Simulation summary

Calculations on Hf3N (P63/mmc) with r²SCAN yield a cell volume per atom of 17.2 Å3/atom.
Calculations on NaCaPt2P2 (P-3m1) with r²SCAN yield a cell volume per atom of 20.0 Å3/atom.
Calculations on CsBaP (P4/nmm) with r²SCAN yield a cell volume per atom of 43.1 Å3/atom.
Calculations on Ga3Si2P3 (R3m) with r²SCAN yield a cell volume per atom of 20.2 Å3/atom.
With r²SCAN, we obtain for LiNb2O4 (Pmma) a cell volume per atom of 11.2 Å3/atom.
With GGA-PBEsol, we obtain for SrPd3Ga2 (P6/mmm) a cell volume per atom of 18.1 Å3/atom.
With r2SCAN+rVV10, we obtain for Cs2ZrI6 (Fm-3m) a cell volume per atom of 43.4 Å3/atom.
With r²SCAN, we obtain for LaCd2Si2 (I4/mmm) a cell volume per atom of 22.8 Å3/atom.
Experimentally, CsZnPO4 (Pnma) has a volume of 16.92 Å³/atom (diffraction). Calculations on CsZnPO4 (Pnma) with r2SCAN+rVV10 yield a cell volume per atom of 16.3 Å3/atom.
Calculations on K3SrB5O10 (P-1) with r2SCAN+rVV10 yield a cell volume per atom of 13.3 Å3/atom.
Calculations on BaSrGe6 (P-6m2) with r²SCAN yield a cell volume per atom of 24.9 Å3/atom.
With r²SCAN, we obtain for Ba3SrB8S16 (P222) a cell volume per atom of 21.1 Å3/atom.
In the lab, B (R-3m) shows a volume of 7.32 Å³/atom (diffraction). Calculations on alpha-B with r²SCAN yield a cell volume per atom of 7.2 Å3/atom.
Calculations on SnSiO3 (R-3) with HSE yield a cell volume per atom of 14.9 Å3/atom.
With r²SCAN, we obtain for TiAl4 (I4/m) a cell volume per atom of 15.9 Å3/atom.
Calculations on CaRhCuZn3 (P-6m2) with r²SCAN yield a cell volume per atom of 16.4 Å3/atom.
Calculations on KHf3N4 (R-3m) with r²SCAN yield a cell volume per atom of 13.3 Å3/atom.
Experiment gives MgGeO3 (C2/c) a volume of 10.88 Å³/atom (293 K, diffraction). With r²SCAN, we obtain for post-perovskite MgGeO3 (Cmcm) a cell volume per atom of 9.1 Å3/atom.
In experiments on RbHgF3 (Pm-3m), the volume is 17.86 Å³/atom (diffraction). With r²SCAN, we obtain for RbHgF3 (I4/mcm) a cell volume per atom of 18.2 Å3/atom.
Calculations on AlOBr (Pmmn) with r2SCAN+D4 yield a cell volume per atom of 16.5 Å3/atom.
With r²SCAN, we obtain for PrYO3 (Pnma) a cell volume per atom of 15.1 Å3/atom.
Calculations on Y3CdO (Pm-3m) with r²SCAN yield a cell volume per atom of 21.8 Å3/atom.
With r2SCAN+rVV10, we obtain for W2PSe4Cl3 (R3) a cell volume per atom of 24.6 Å3/atom.
Calculations on HfReP (P-62m) with GGA-PBEsol yield a cell volume per atom of 15.0 Å3/atom.